Computed values

Within r2SCAN0, LiBSe2 [P3m1] (+3% biaxial strain parallel to (0001), zero out-of-plane strain) is found to have a calculated smallest direct gap of 1.425 eV.
A sheet of SnSe2 was studied in DFT-PBEsol, where its lowest optical phonon at the zone centre (negative if imaginary) equals 109.0 cm⁻¹.
ScGe2SbS5 [P3m1] was studied in hybrid DFT (HSE06), where its calculated band gap equals 1.06 eV.
Ti2MoPt [Fm-3m] was studied in EAM (force field), where its lowest optical phonon at the zone centre (negative if imaginary) equals 154.4 cm⁻¹.
B-tantala was studied in DFT-PBEsol, where its hole mass (harmonic mean over directions) equals 3.914 m_e.
Within DFT-PBE, ordered Ga0.5Al0.5N [P3m1] (under biaxial strain of +4.5% in the (0001) plane) is found to have a mean electron mass of 0.22 electron masses.
ordered GeZr0.5Ti0.5O3 [Amm2] was studied in MACE-MPA-0 (machine-learned potential), where its lowest optical phonon at the zone centre (negative if imaginary) equals -198.2 cm⁻¹.
CuInCl4 [R-3m] was studied in DFT-PBE, where its mean electron mass equals 0.60 electron masses.
WPtSe4 [P3m1] was studied in GFN1-xTB (tight binding), where its density of states within about 0.2 eV of the Fermi level equals 0.401 states/eV per atom.
Within WC, Sn2SeO3 [R-3m] is found to have a mean electron mass of 0.25 electron masses.
Within GLLB-SC, ordered Ge0.5Si0.5O2 [Cmmm] (under 2 GPa) is found to have a calculated smallest direct gap of 5.046 eV.
PbVOF4 [Fdd2] was studied in PBE+U, where its energy of formation equals -2.79 eV per atom.
Within DFT-PBEsol, Ti4AlSiC2 [Pm] (under 5 GPa) is found to have a longest distance from C to its first shell of neighbours of 2.077 Å and a change in volume of -2.965 %.
Within DFT (LDA), YScInN3 [I4mm] (under biaxial strain of -1% in the (100) plane) is found to have a calculated smallest direct gap of 0.546 eV.
In3P2Sb [P3m1] (+2% biaxial strain in the (0001) plane, other dimensions held) was studied in DFT-PBEsol, where its energy relative to the unstrained cell equals 7.938 meV/atom and its mean in-plane stress, positive in tension equals 2.468 GPa.
ScVMo2 [P2/m] (under biaxial strain of +3% in the (010) plane) was studied in PET-MAD-S 1.6 (machine-learned potential), where its energy relative to the unstrained cell equals 16.01 meV/atom and its mean in-plane stress, positive in tension equals 4.976 GPa.
Within DFT-PBEsol, YLuAl2O6 [P-3m1] (+3.6% uniaxial strain along [0001]) is found to have a hole mass (harmonic mean over directions) of 1.264 m_e, an energy relative to the unstrained cell of 7.798 meV/atom and a uniaxial stress, positive in tension of 6.257 GPa.
Within DFT-PBE, YScAlN3 [I4mm] (remark: doubtful) is found to have a mean electronic relative permittivity of 10.54.
In2GaYN4 [Pm] (+2% strain applied along the [001] axis) was studied in DFT (LDA), where its hole mass (harmonic mean over directions) equals 1.825 m_e.
ordered Ta0.5Nb0.5N [Pmma] was studied in DFT-PBEsol, where its elastic Debye temperature equals 649.3 K.
calcium titanate [R3m] was studied in rigid-ion Morse (force field) (remark: doubtful), where its volume equals 11.4 Å³ per atom. Experimentally, CaTiO3 (Pnma) has a volume of 11.17 Å³/atom (298 K, diffraction).
TiVO4 [Cmmm] was studied in DFT (r2SCAN), where its density of states within about 0.2 eV of the Fermi level equals 0.447 states/eV per atom, its spin polarisation near the Fermi level equals 100 % and its largest spin moment on one atom equals 1.014 μB.
8H-zinc sulphide (under biaxial strain of +2% in the (0001) plane) was studied in Stillinger-Weber (force field), where its volume equals 20.1 Å³ per atom. Experiment gives unstrained ZnS (8-layer polytype, P63mc) a volume of 19.71 Å³/atom (diffraction).
CoFe [Pm-3m] was studied in DFT (r2SCAN), where its elastic constant C12 equals 141.8 GPa, its elastic constant C44 equals 147.2 GPa, its largest spin moment on one atom equals 3.107 μB, its Poisson's ratio (Hill average) equals 0.252, its longitudinal speed of sound in a polycrystal equals 6.506 km/s and its transverse speed of sound in a polycrystal equals 3.744 km/s. In experiments on CoFe (Pm-3m), the ordered moment is 3 μB (CuZn type, for Fe, ordered state).
Within DFT-PBEsol, Co2Cu3 [R-3m] (+3% biaxial strain parallel to (0001), zero out-of-plane strain) is found to have a calculated band gap of 0.00 eV.
Na6ZnSn2 [C2/m] was studied in PET-MAD-S 1.6 (machine-learned potential), where its volume equals 27.6 Å³ per atom. When Na6ZnSn2 (C2/m) is measured, the volume is 28.26 Å³/atom (293 K, diffraction).
TiCoAgAl [P4mm] (under biaxial strain of -1.2% in the (001) plane) was studied in EAM (force field) (remark: doubtful: it relaxed to a cell whose proportions differ from the given one's by over 8%), where its volume equals 15.6 Å³ per atom.
ordered GaP0.75As0.25 [Amm2] was studied in DFT-PBE, where its energy of formation equals -0.40 eV per atom.
Within MACE-MPA-0+D3(BJ) (machine-learned potential), ordered Mg0.25Cd0.5Zn0.25Se [P3m1] is found to have a lowest optical phonon at the zone centre (negative if imaginary) of 24.78 cm⁻¹.
Within DFT (r2SCAN), scandium niobate [P-4m2] (remark: doubtful) is found to have a mean electron mass of 0.68 electron masses.
hafnium silicate [Cmmm] (under 3 GPa) was studied in mBJ, where its calculated smallest direct gap equals 3.533 eV.
Mg2Zn5O7 [R3m] was studied in DFT-PBEsol, where its volume equals 11.8 Å³ per atom.